DFT results

Formula, Symmetry, Case, Theory, Theoretical band gap [eV], experiment
Si2GeC, "Pm, monoclinic", -, GFN1-xTB (tight binding), 0.00, -
copper oxide Cu2O, "Pn-3m, cubic", "(111)-oriented surface, film 9.8 angstroms in thickness", DFT (PBEsol), 0.58, bulk Cu2O (Pn-3m): band gap 2.2 eV (0 K)
CaPbHfTiO6, I-4, -, LDA+U, 2.89, -
TiAl intermetallic, "P-6m2, hexagonal", "(11-20)-oriented surface, film 4.3 angstroms in thickness", DFT (PBE), 0.00, "bulk TiAl (phase not stated): band gap 0 eV (metallic, no gap)"
2H-AlN, -, -, RPBE, 4.17, "band gap 6.1 eV (wurtzite, 0 K)"
ordered Sn0.5Si0.5O2(010) slab, "Cmmm, orthorhombic", film 9.7 angstroms in thickness, DFT (PBE), 1.37, -
ordered Zr0.5Ti0.5O2(001) slab, "I41/a, tetragonal", film 7.8 angstroms in thickness, DFT (PBE), 3.09, "bulk Zr0.5Ti0.5O2 (alloy, Pbcn): band gap 3.65 eV (diffuse reflectance at room temperature)"
scandium aluminum indium nitride Sc3AlIn2N6, "Pmm2, orthorhombic", -, DFT (PBEsol), 1.03, -